Computed values

NbMoRu2 in P4/mmm, -0.75% biaxial strain in the (100) plane; DFT-PBEsol (remark: without LO-TO splitting); highest Γ-point phonon frequency 212 cm^-1
rhombohedral Na2TaNbO6 in R3, -1.5% biaxial strain in the (0001) plane; PET-OMat-S (machine-learned potential) (remark: without LO-TO splitting); highest Γ-point phonon frequency 775 cm^-1
tetragonal GeBiSbS4 in I-4m2; DFT (LDA) (remark: without LO-TO splitting); highest Γ-point phonon frequency 234 cm^-1
Li2MgHg in Fm-3m; PET-MAD-S 1.6 (machine-learned potential) (remark: without LO-TO splitting); highest Γ-point phonon frequency 354 cm^-1
hexagonal diamond silicon in P6_3/mmc, +2.4% uniaxial strain along [1-100], other dimensions held; CHGNet 0.3.0 (machine-learned potential) (remark: without LO-TO splitting); highest Γ-point phonon frequency 375 cm^-1; vs observed: unstrained Si (4-layer polytype, P63/mmc): highest zone-centre phonon 516 cm⁻¹ (powder, Raman at room temperature)
PbMgSSe in P4/mmm; PET-OMat-S (machine-learned potential) (remark: without LO-TO splitting); highest Γ-point phonon frequency 147 cm^-1
ZnAl2Se4 in I-4; DFT-PBE (remark: without LO-TO splitting); highest Γ-point phonon frequency 361 cm^-1
HfNb2TaC4 in R3m; PET-OMat-S (machine-learned potential) (remark: without LO-TO splitting); highest Γ-point phonon frequency 668 cm^-1